Calculated properties

* hexagonal dysprosium oxysulfide in P6_3/mmc, (10-10)-oriented surface: r2SCAN (remark: 4f levels left out) E_vac − E_VBM 5.8 eV
* orthorhombic S3 Sc1 Y1 in Pnma, (121)-oriented surface: r²SCAN+rVV10 E_vac − E_VBM 6.2 eV
* BiScO4 in I41/a, (100) surface: r2SCAN E_vac − E_VBM 8.0 eV
* CaLaAl3O7 in P21, (10-1) surface: r2SCAN E_vac − E_VBM 6.2 eV
* orthorhombic Ba1 Hg1 Se2 in Pca2_1, (010)-oriented surface: r2SCAN E_vac − E_VBM 6.1 eV
* α-SnSe in Pnma, (100) surface: r²SCAN+rVV10 E_vac − E_VBM 4.7 eV; vs expt.: ionisation energy = 4.92 eV (orthorhombic (GeS-type, Pnma), (100) face, XPS secondary cut-off)
* cubic O6 Sc3 Y1 in Ia-3, (111)-oriented surface: r2SCAN E_vac − E_VBM 6.1 eV
* cubic europium(II) bromide in Pa-3, (111)-oriented surface: r²SCAN+rVV10 E_vac − E_VBM 3.8 eV
* monoclinic Ga2 Mg1 Na4 O8 Sn1 in P2/m, (121)-oriented surface: r²SCAN+rVV10 E_vac − E_VBM 5.3 eV
* tetragonal Al1 Ga1 Na2 S4 in I-42m, (110)-oriented surface: r2SCAN E_vac − E_VBM 4.5 eV
* La4Ga2O9 in P21/c, (011) surface: r2SCAN E_vac − E_VBM 4.9 eV
* rhombohedral Be1 Mo1 N2 in R3m, (11-20)-oriented surface: r2SCAN E_vac − E_VBM 4.1 eV